Calculated properties

Within r2SCAN, zinc molybdenum oxide (#12) is found to have an ion-clamped dielectric constant of 3.76, an ε0 − ε∞ of 5.90, a real part of the refractive index of 1.94, an optical birefringence of 0.078, a normal-incidence reflectivity from ε∞ of 0.102 and an electronic contribution to the polarizability of 9.19 Å³ per formula unit. Within r²SCAN+U and HSE06, ZnCoAl4O8 (#216) is found to have an ion-clamped dielectric constant of 3.23, an ε0 − ε∞ of 5.39, a real part of the refractive index of 1.80, an optical birefringence of 0.000, a normal-incidence reflectivity from ε∞ of 0.081 and an electronic contribution to the polarizability of 13.5 Å³ per formula unit. Within r2SCAN, rubidium chlorate (#160) is found to have an ion-clamped dielectric constant of 2.39, an ε0 − ε∞ of 3.00, a real part of the refractive index of 1.55, an optical birefringence of 0.114, a normal-incidence reflectivity from ε∞ of 0.046 and an electronic contribution to the polarizability of 6.55 Å³ per formula unit. In the lab, it shows a refractive index of 1.572 (powder, at 589 nm, in the basal plane, grain immersion in white light). Within r²SCAN and PBEsol+U, CrTiVSe4 (#8) is found to have an ion-clamped dielectric constant of 13.6, an ε0 − ε∞ of 3.43, a real part of the refractive index of 3.69, an optical birefringence of 0.230, a normal-incidence reflectivity from ε∞ of 0.329 and an electronic contribution to the polarizability of 26.9 Å³ per formula unit. caesium hexafluoroantimonate (#148) was studied in r2SCAN, where its ion-clamped dielectric constant equals 2.04, its ε0 − ε∞ equals 2.62, its real part of the refractive index equals 1.43, its optical birefringence equals 0.012, its normal-incidence reflectivity from ε∞ equals 0.031 and its electronic contribution to the polarizability equals 8.85 Å³ per formula unit. In the lab, it shows a refractive index of 1.406 (powder, at 589 nm, along c, grain immersion in white light). Ge3Sb2O9 (#176) was studied in r²SCAN and r²SCAN+rVV10, where its ion-clamped dielectric constant equals 3.55, its ε0 − ε∞ equals 4.76, its real part of the refractive index equals 1.88, its optical birefringence equals 0.067, its normal-incidence reflectivity from ε∞ equals 0.094 and its electronic contribution to the polarizability equals 22.6 Å³ per formula unit. Mg3CdTe4 (#215) was studied in HSE06, where its ion-clamped dielectric constant equals 5.44, its real part of the refractive index equals 2.33, its optical birefringence equals 0.000, its normal-incidence reflectivity from ε∞ equals 0.160 and its electronic contribution to the polarizability equals 38.4 Å³ per formula unit. Within HSE06, Ho3ScO6 (#148) is found to have an ion-clamped dielectric constant of 3.65, a real part of the refractive index of 1.91, an optical birefringence of 0.021, a normal-incidence reflectivity from ε∞ of 0.098 and an electronic contribution to the polarizability of 15.5 Å³ per formula unit. rubidium triborate (#19) was studied in r2SCAN, where its ion-clamped dielectric constant equals 2.34, its ε0 − ε∞ equals 2.86, its real part of the refractive index equals 1.53, its optical birefringence equals 0.088, its normal-incidence reflectivity from ε∞ equals 0.044 and its electronic contribution to the polarizability equals 8.47 Å³ per formula unit. Within r²SCAN and r²SCAN+rVV10, γ-selenious anhydride is found to have an ion-clamped dielectric constant of 3.98, an ε0 − ε∞ of 6.27, a real part of the refractive index of 1.99, an optical birefringence of 0.335, a normal-incidence reflectivity from ε∞ of 0.110 and an electronic contribution to the polarizability of 4.96 Å³ per formula unit. Experimentally, SeO2 (P42/mbc) has a refractive index of 1.76 (at 589 nm) and a size of the birefringence of 0.03 (at 589 nm). ZnAu2F8 (#14) was studied in r2SCAN, where its ion-clamped dielectric constant equals 2.85, its ε0 − ε∞ equals 2.26, its real part of the refractive index equals 1.69, its optical birefringence equals 0.232, its normal-incidence reflectivity from ε∞ equals 0.066 and its electronic contribution to the polarizability equals 14.0 Å³ per formula unit. BaCr2(P2O7)2 (P-1) was studied in HSE06, where its ion-clamped dielectric constant equals 2.81, its real part of the refractive index equals 1.68, its optical birefringence equals 0.033, its normal-incidence reflectivity from ε∞ equals 0.064 and its electronic contribution to the polarizability equals 24.9 Å³ per formula unit. CaSc2ZrO6 (R3) was studied in r2SCAN, where its ion-clamped dielectric constant equals 4.17, its ε0 − ε∞ equals 13.4, its real part of the refractive index equals 2.04, its optical birefringence equals 0.067, its normal-incidence reflectivity from ε∞ equals 0.117 and its electronic contribution to the polarizability equals 15.3 Å³ per formula unit. Within r2SCAN, La2YInO6 (P21/c) is found to have an ion-clamped dielectric constant of 4.34, an ε0 − ε∞ of 24.0, a real part of the refractive index of 2.08, an optical birefringence of 0.052, a normal-incidence reflectivity from ε∞ of 0.123 and an electronic contribution to the polarizability of 18.4 Å³ per formula unit. Within HSE06, La2Pt2O5 (#84) is found to have an ion-clamped dielectric constant of 5.74, a real part of the refractive index of 2.40, an optical birefringence of 0.181, a normal-incidence reflectivity from ε∞ of 0.169 and an electronic contribution to the polarizability of 18.7 Å³ per formula unit. Within HSE06, CaCuAs2O7 (#14) is found to have an ion-clamped dielectric constant of 3.15, a real part of the refractive index of 1.78, an optical birefringence of 0.076, a normal-incidence reflectivity from ε∞ of 0.078 and an electronic contribution to the polarizability of 14.1 Å³ per formula unit. Within r²SCAN and HSE06, LaPtCrO6 (#163) is found to have an ion-clamped dielectric constant of 8.87, an ε0 − ε∞ of 19.3, a real part of the refractive index of 2.98, an optical birefringence of 1.099, a normal-incidence reflectivity from ε∞ of 0.247 and an electronic contribution to the polarizability of 20.2 Å³ per formula unit. Ca5V3O13 (#176) was studied in r²SCAN and HSE06, where its ion-clamped dielectric constant equals 3.23, its ε0 − ε∞ equals 6.82, its real part of the refractive index equals 1.80, its optical birefringence equals 0.028, its normal-incidence reflectivity from ε∞ equals 0.081 and its electronic contribution to the polarizability equals 29.5 Å³ per formula unit. Within HSE06, YMg3P3 (P63/mmc) is found to have an ion-clamped dielectric constant of 7.84, a real part of the refractive index of 2.80, an optical birefringence of 0.054, a normal-incidence reflectivity from ε∞ of 0.224 and an electronic contribution to the polarizability of 25.8 Å³ per formula unit. Within HSE06, NaBS2O8 (#13) is found to have an ion-clamped dielectric constant of 2.18, a real part of the refractive index of 1.48, an optical birefringence of 0.064, a normal-incidence reflectivity from ε∞ of 0.037 and an electronic contribution to the polarizability of 10.3 Å³ per formula unit. MgHfN2 (#141) was studied in r2SCAN, where its ion-clamped dielectric constant equals 7.44, its ε0 − ε∞ equals 35.5, its real part of the refractive index equals 2.73, its optical birefringence equals 0.099, its normal-incidence reflectivity from ε∞ equals 0.215 and its electronic contribution to the polarizability equals 7.27 Å³ per formula unit. Within HSE06, Ba2CrWO6 (#139) is found to have an ion-clamped dielectric constant of 4.81, a real part of the refractive index of 2.19, an optical birefringence of 0.101, a normal-incidence reflectivity from ε∞ of 0.140 and an electronic contribution to the polarizability of 18.5 Å³ per formula unit. Within r2SCAN, KAsO3 (P-1) is found to have an ion-clamped dielectric constant of 2.41, an ε0 − ε∞ of 3.53, a real part of the refractive index of 1.55, an optical birefringence of 0.045, a normal-incidence reflectivity from ε∞ of 0.047 and an electronic contribution to the polarizability of 6.71 Å³ per formula unit. Within r²SCAN and r²SCAN+rVV10, InOBr (Pmmn) is found to have an ion-clamped dielectric constant of 3.85, an ε0 − ε∞ of 3.86, a real part of the refractive index of 1.96, an optical birefringence of 0.206, a normal-incidence reflectivity from ε∞ of 0.106 and an electronic contribution to the polarizability of 7.41 Å³ per formula unit. Within HSE06, Mg2(PO4)Cl (#33) is found to have an ion-clamped dielectric constant of 2.60, a real part of the refractive index of 1.61, an optical birefringence of 0.015, a normal-incidence reflectivity from ε∞ of 0.055 and an electronic contribution to the polarizability of 8.68 Å³ per formula unit. Within HSE06, La2SF4 (#136) is found to have an ion-clamped dielectric constant of 3.65, a real part of the refractive index of 1.91, an optical birefringence of 0.001, a normal-incidence reflectivity from ε∞ of 0.098 and an electronic contribution to the polarizability of 12.5 Å³ per formula unit. Within r2SCAN, NaAgMoO4 (#62) is found to have an ion-clamped dielectric constant of 3.59, an ε0 − ε∞ of 4.61, a real part of the refractive index of 1.89, an optical birefringence of 0.157, a normal-incidence reflectivity from ε∞ of 0.096 and an electronic contribution to the polarizability of 11.3 Å³ per formula unit. GeSiO4 (P3121) was studied in HSE06, where its ion-clamped dielectric constant equals 2.56, its real part of the refractive index equals 1.60, its optical birefringence equals 0.018, its normal-incidence reflectivity from ε∞ equals 0.053 and its electronic contribution to the polarizability equals 6.39 Å³ per formula unit. GeSi7 (#215) was studied in HSE06, where its ion-clamped dielectric constant equals 11.5, its real part of the refractive index equals 3.39, its optical birefringence equals 0.000, its normal-incidence reflectivity from ε∞ equals 0.296 and its electronic contribution to the polarizability equals 30.4 Å³ per formula unit. Within r²SCAN and r²SCAN+rVV10, P2TeO6F2 (P-3) (remark: has imaginary modes) is found to have an ion-clamped dielectric constant of 2.99, a real part of the refractive index of 1.73, an optical birefringence of 0.197, a normal-incidence reflectivity from ε∞ of 0.071, an electronic contribution to the polarizability of 14.7 Å³ per formula unit and a largest ωLO among the polar modes of 1182 cm⁻¹. K2OsO2Cl4 (#139) was studied in r2SCAN (remark: has imaginary modes), where its ion-clamped dielectric constant equals 2.89, its real part of the refractive index equals 1.70, its optical birefringence equals 0.086, its normal-incidence reflectivity from ε∞ equals 0.067, its electronic contribution to the polarizability equals 19.7 Å³ per formula unit and its largest ωLO among the polar modes equals 911 cm⁻¹. Experiment gives it a refractive index of 1.757 (tetragonal, single crystal, at 589.3 nm, in the basal plane). Mg2Ga2Se3S2 (#164) was studied in r²SCAN and r²SCAN+rVV10, where its ion-clamped dielectric constant equals 5.84, its ε0 − ε∞ equals 4.35, its real part of the refractive index equals 2.42, its optical birefringence equals 0.083, its normal-incidence reflectivity from ε∞ equals 0.172 and its electronic contribution to the polarizability equals 29.2 Å³ per formula unit.